Simulation summary

Compound  Space group  System  Theory  Remark  Result  expt.
La2FeAlO6  R-3, No. 148  biaxially strained by +1.5% in the (0001) plane  r2SCAN+rVV10  not the ground state  net magnetic moment 0.50 μB/atom  -
Fe2Pt3PdNi2  Pmm2  -  PET-OMat-S (machine-learned potential)  -  formation energy -0.17 eV/atom  -
ilmenite-type ZnSnO3  -  biaxially strained by +1.5% in the (0001) plane, cell otherwise fixed  PBEsol  without LO-TO splitting  highest zone-center phonon frequency 579 cm-1  -
Nb2O5  Pmmn, No. 59  biaxially strained by -3% in the (010) plane  PET-OMat-S (machine-learned potential)  -  volume 14.2 Å³/atom  unstrained Nb2O5 (C2/c): volume = 11.91 Å³/atom (diffraction)
RbMn3VO9  P-6c2, No. 188  -  r²SCAN  -  net magnetic moment 0.64 μB/atom  -
NaInO2  R-3m, No. 166  +2% strain applied along the [11-20] axis  MACE-MPA-0 (machine-learned potential)  -  energy relative to the unstrained cell 2.545 meV/atom; uniaxial stress, positive in tension 3.099 GPa  -
wurtzite GaP  P63mc, No. 186  biaxially strained by +3% in the (0001) plane, cell otherwise fixed  PET-OMat-S (machine-learned potential)  -  energy relative to the unstrained cell 21.69 meV/atom; mean in-plane stress, positive in tension 5.055 GPa  -
B2 TiZn  Pm-3m  -  HSE06  -  calculated band gap 0.00 eV  -
Ba2FeNbO6  P4/mmm, No. 123  starting from the P4/mmm structure  LDA  not the ground state  net magnetic moment 0.40 μB/atom  -
Ca2FeNiO6  P4/mmm, No. 123  -  PBEsol  -  density of states within about 0.2 eV of the Fermi level 0.493 states/eV per atom; spin polarisation near the Fermi level -34.82 %; largest spin moment on one atom 2.518 μB  -
GeTiO4  F-43m, No. 216  constrained to the GeSiO4 lattice  BLYP  -  calculated band gap 5.43 eV  -
GeSSe  P3m1, No. 156  -  PBE+D3(BJ)  -  density 4.889 g/cm³; mean distance to the nearest neighbour 2.480 Å; lattice constant a 3.507 Å; lattice constant c 5.857 Å; mean distance from the Ge site to its 6 nearest neighbours 2.495 Å  GeSSe (α): density = 4 g/cm³
B2 MgAg  -  -  PBE  -  elastic constant C44 48.91 GPa; Poisson's ratio (Hill average) 0.311; longitudinal speed of sound in a polycrystal 4.130 km/s; transverse speed of sound in a polycrystal 2.163 km/s; elastic Debye temperature 272.3 K  C44 = 51.7 GPa (beta', single crystal, 77 K)
CdZnTe2  R3m, No. 160  biaxially strained by -1.2% in the (0001) plane  revTPSS  -  mean electron effective mass 0.08 m_e  -
Mg2CrSO8  Amm2, No. 38  -  HSE03  -  calculated smallest direct gap 3.523 eV  -
Zr3TaC4  Pm-3m, No. 221  -  PBEsol  -  bulk modulus 263 GPa  -